Computed values

When PtAl2 (Fm-3m) is measured, the volume is 17.20 Å³/atom (diffraction). CaF2-type platinum dialuminide was studied in WC, where its V/N equals 17.4 A^3/atom. GeBi2Sb2Te7 (P3m1) was studied in rev-vdW-DF2, where its ΔH$_f$ equals -0.16 eV per atom.